Calculated properties

formula; symmetry; case; theory; remark; result; experimental value
SnGe2SiO8; Pm; -4.5% uniaxial deformation along [010]; PBEsol; -; "d_max from Si to its first coordination shell 1.820 Å; average transverse strain 1.554 %"; -
GaAl3O6; Cm; under biaxial strain of -4.5% in the (010) plane; PBEsol; without LO-TO splitting; highest-frequency Γ mode without LO–TO splitting 878 cm^-1; -
Si5C4Ge; I-4; -; PET-OMAD-S+D3(BJ) (machine-learned potential); without LO-TO splitting; highest-frequency Γ mode without LO–TO splitting 782 cm^-1; -
CoFe2Mn; P3m1; -; SevenNet-0 (machine-learned potential); -; bulk modulus B_0 168 GPa; -
Al2GaP2As; P3m1; -; r2SCANh; -; theoretical direct gap E_g,dir 2.715 eV; -
Rb3Ge3Br2ClI6; Cm; under biaxial strain of +0.75% in the (001) plane; MACE-MPA-0+D3(BJ) (machine-learned potential); -; V/N 39 Å³ per atom; -
Pb2BaP2; P-3m1; -; r2SCAN; -; lowest zone-center optical phonon frequency (negative if imaginary) 40.92 cm^-1; -
cinnabar HgTe; -; under biaxial strain of -1% in the (0001) plane; PBE; -; "a 4.708 Å; c lattice constant 10.48 Å; ρ 8.127 g cm⁻³; average nearest-neighbor distance ⟨d_NN⟩ 2.743 Å; minimum first-shell coordination distance d_min of Hg 2.743 Å; d_max from Hg to its first coordination shell 2.743 Å"; unstrained HgTe (F-43m): density 8.081 g/cm³ (single crystal, 290 K)
AlH3; Cmcm; -; HSE06@PBE; -; theoretical VBM–CBM gap 3.9 eV; AlH3 (R-3c): optical gap 3.72 eV (powder, UV-vis diffuse reflectance absorption edge)
PtSnS4; P2/m; under biaxial strain of +2% in the (001) plane; PBE+D3(BJ); -; "directional harmonic mean hole mass ⟨1/m_h*⟩⁻¹ 0.565 m₀; strain-induced change in total energy 4.998 meV atom⁻¹; average in-plane stress (tensile positive) 2.024 GPa"; -
Pb2CdTe3; C2/m; cell parameters taken from CdHg2Te3; AM05; doubtful; average DOS within approximately ±0.2 eV of the Fermi level 0.019 states/eV per atom; -
VTaN2; P3m1; -; r2SCAN; -; average DOS within approximately ±0.4 eV of the Fermi level 0.537 states/eV per atom; -
Sc3InO6; R3; under biaxial strain of -1% in the (0001) plane; PET-OMAD-S+D3(BJ) (machine-learned potential); -; "strain-induced change in total energy 2.483 meV atom⁻¹; average in-plane stress (tensile positive) -3.418 GPa"; -
α-Pt2Si; -; (110) plane strained biaxially by +3.6%, remaining dimensions unchanged; PBEsol; -; "average DOS within approximately ±0.2 eV of the Fermi level 0.263 states/eV per atom; ⟨v_F⟩ 10.28 10⁵ m/s; strain-induced change in total energy 59.86 meV atom⁻¹; average in-plane stress (tensile positive) 15.87 GPa"; -
CrTiCN; Pmmm; -; PBEsol; -; V/N 9 Å³ per atom; -
Ta3CN2; Amm2; under biaxial strain of +1% in the (010) plane; PBE; doubtful: the average over energy may be far from the value at the Fermi level itself, and can even change the other way; average DOS within approximately ±0.2 eV of the Fermi level 0.220 states/eV per atom; -